{"compound": "Cu2In2Sb", "space_group": "C2/m", "system": "(100) facet, 12.8 Å slab", "method": "BEEF-vdW", "theoretical band gap [eV]": 0.00}
{"compound": "LaCoNiP2", "space_group": "I-4m2", "system": "(100) surface, 7.6 Å film", "method": "BEEF-vdW", "theoretical band gap [eV]": 0.00}
{"compound": "TaRh2", "space_group": "C2/m", "method": "DFT (LDA)", "theoretical band gap [eV]": 0.00}
{"compound": "Zr2N2S", "space_group": "P-3m1", "system": "(11-20) surface, 5.4 Å film", "measured": "Zr2N2S (P63/mmc): optical gap = 2.9 eV (film, nanostructure, 99 nm, ellipsometry)", "method": "DFT (r2SCAN)", "theoretical band gap [eV]": 1.16}
{"compound": "MgC2", "system": "(110) film, about 14 Å thick, with Si for the outermost C", "method": "TASK", "theoretical band gap [eV]": 1.94}
{"compound": "Bi4S3OTe2", "space_group": "C222", "method": "hybrid DFT (HSE06)", "theoretical band gap [eV]": 0.00}
{"compound": "ZrNi2Si2", "space_group": "P4/nmm", "system": "(100) facet, 7.6 Å slab", "method": "r2SCAN+rVV10", "theoretical band gap [eV]": 0.00}
{"compound": "MnNiSe3S", "space_group": "Cm", "method": "hybrid DFT (HSE06)", "remark": "doubtful", "theoretical band gap [eV]": 0.00}
{"compound": "HgZnS2", "space_group": "Pmc21", "system": "(010) surface, 6.9 Å film", "method": "r2SCAN+D3(BJ)-ATM", "theoretical band gap [eV]": 1.67}
{"compound": "Ti2Co2NiSi4", "space_group": "P-3m1", "system": "(11-20) facet, 5.7 Å slab", "method": "HISS", "theoretical band gap [eV]": 0.00}
{"compound": "ZnIr2Sn2", "space_group": "P-3m1", "system": "(10-10) surface, 11.3 Å film", "method": "r2SCAN+rVV10", "theoretical band gap [eV]": 0.00}
{"compound": "CaIn2Ir4Ge4", "system": "film, in (001) orientation,, ~13 Å thick, indexed on the ordered crystal's axes, outermost Ge replaced by Sn", "method": "hybrid DFT (HSE06)", "theoretical band gap [eV]": 0.00}
{"compound": "MgRh3In2", "space_group": "P-3m1", "system": "(10-10) facet, 3.9 Å slab", "method": "hybrid DFT (HSE06)", "theoretical band gap [eV]": 0.00}
{"compound": "CoNiZnGe", "space_group": "F-43m", "system": "(110) facet, 6.0 Å slab", "method": "HSE12s", "theoretical band gap [eV]": 0.00}
{"compound": "Ca2Mg3Au2Ga", "space_group": "Cm", "system": "(010) facet, 6.5 Å slab", "method": "hybrid DFT (HSE06)", "theoretical band gap [eV]": 0.00}
{"compound": "ordered In0.25Al0.75P0.5Sb0.5", "space_group": "P3m1", "method": "hybrid DFT (HSE06)", "theoretical band gap [eV]": 0.97}